Computed values

HgPb₃SSe₃ (space group #8) | HISS | volume: 29.1 Å³ per atom
HgYCsSe₃ (space group #63) | PET-OMAD-S+D3(BJ) (machine-learned potential) | volume: 28.3 Å³ per atom [observed: volume = 30.65 Å³/atom (153 K, diffraction)]
Zn₂Pb₆TeSSe₆ (space group #107) | SevenNet-0 (machine-learned potential) | volume: 28.5 Å³ per atom
CS2 (space group Pnma), at 1 GPa | PBEsol+D3(BJ) | volume: 21.3 Å³ per atom
ZnMg₃Ba₄ (space group #123), (001) biaxial strain, ε = +1.2% | PBEsol | volume: 37.5 Å³ per atom
Ni₉Co₂As (space group #123), (001) biaxial strain, ε = -0.8% | PBEsol | volume: 10.6 Å³ per atom
Pb₇Nb₁₀ (space group #162) | r2SCAN | volume: 21.2 Å³ per atom
GaCdNi₄Ti₂ (space group #123) | LDA | volume: 12.6 Å³ per atom
Ga₂InTeSe₂ (space group #156), (0001) biaxial strain, ε = -2% | rev-vdW-DF2 | volume: 27.7 Å³ per atom
Sb₃S₄ (space group #176) | SG4 | volume: 23.6 Å³ per atom
Nb₃Si₂ (space group #127), P = 15 GPa | PBEsol | volume: 14.6 Å³ per atom
Fe₅ZrSc₄ (space group #123), P = 2 GPa | PBEsol | volume: 14.5 Å³ per atom
ZnPd₃Sr₂Ge₄ (space group #115), -1% uniaxial strain parallel to [001] | PET-OMat-S (machine-learned potential) | volume: 20.4 Å³ per atom
AgSr₅ (space group #123), (100) biaxial strain, ε = -1% | r2SCAN | volume: 45.7 Å³ per atom
InHg₂CuS₄ (space group #8) | r2SCAN | volume: 23.6 Å³ per atom
Cs₃SO₄Cl (space group #215) | SevenNet-l3i5 (machine-learned potential) | volume: 27.8 Å³ per atom
Na2PtS2 (space group Immm), +0.8% uniaxial strain along [010] | PBEsol | volume: 19.8 Å³ per atom
Pt₃YGe (space group #99) | HSE06 | volume: 18.6 Å³ per atom
Au₄Ti (space group #87), +1.5% uniaxial strain parallel to [110] | EAM (force field) | volume: 17.5 Å³ per atom
MgGaFe₆ (space group #123) | HSE12s (remark: doubtful: it relaxed to a cell whose proportions differ from the given one's by over 8%) | volume: 14.1 Å³ per atom
Pt₂Co (space group #139) | PBEsol | volume: 13.6 Å³ per atom
PdB₂SiO₆ (space group #148) | PBEsol | volume: 8.7 Å³ per atom
In₂TeSe (space group #69), (010) biaxial strain, ε = -0.75% | vdW-DF-cx | volume: 29.8 Å³ per atom
NiPt₂Mo₃Si₃ (space group #156) | PBEsol | volume: 16.0 Å³ per atom